tetragonal SrAc2O4 in I-42d
functional: r2SCAN
bulk modulus: 97 GPa

tetragonal Ge2Ru3O10 in P-42_1m
functional: r2SCAN
bulk modulus: 256 GPa

Ruddlesden–Popper Cs2SnI2Cl2 in I4/mmm
functional: r²SCAN+rVV10
bulk modulus: 18 GPa

AlF3 in Pmmn
functional: r2SCAN
bulk modulus: 42 GPa
measured: AlF3 (R-3c): bulk modulus 53.06 GPa (powder, 295 K, diamond-anvil X-ray diffraction)

orthorhombic BaSi4O9 in Pbcm
functional: r2SCAN
bulk modulus: 45 GPa

trigonal Sc5Zr5N4 in P-3m1
functional: r2SCAN
bulk modulus: 122 GPa

monoclinic Ag2Al6AsP3S4 in P2/m
functional: r2SCAN
bulk modulus: 74 GPa

cubic HfOSe in P2_13
functional: r²SCAN+rVV10
bulk modulus: 145 GPa

monoclinic K2Ni(CN)4 in P2_1/c
functional: r2SCAN
bulk modulus: 16 GPa

triclinic Gd4Y12O23 in P1
functional: r2SCAN
bulk modulus: 140 GPa

Z-phase CrTaN in P4/nmm
functional: r2SCAN
bulk modulus: 270 GPa

cubic HfMn in Pm-3m
functional: r2SCAN
bulk modulus: 67 GPa

orthorhombic K3TaO4 in Pmn2_1
functional: r2SCAN
bulk modulus: 32 GPa

ZrMnSi in P4/nmm
functional: r2SCAN
bulk modulus: 129 GPa

hexagonal ZrPtIn in P-62c
functional: r2SCAN
bulk modulus: 152 GPa

AgCu2TaTe4 in P-42m
functional: r2SCAN
bulk modulus: 29 GPa

Cs2CuVTe4 in C2/c, no spin
functional: r²SCAN+rVV10
bulk modulus: 15 GPa

rhombohedral ScAl7O12 in R3
functional: r2SCAN
bulk modulus: 243 GPa

cubic PdAsP in P2_13
functional: r2SCAN
bulk modulus: 136 GPa

trigonal Bi2Mn(TeO6)(SeO4)2 in P-31c
functional: r²SCAN+rVV10
bulk modulus: 50 GPa

orthorhombic MgZn2O3 in Immm
functional: r2SCAN
bulk modulus: 184 GPa

monoclinic Al4Cr5Se12 in P2/m
functional: r²SCAN+U+rVV10
bulk modulus: 42 GPa

cubic TaPt3 in Pm-3m
functional: PBEsol
bulk modulus: 290 GPa

rhombohedral LuBiMg2O6 in R3
functional: r2SCAN
bulk modulus: 141 GPa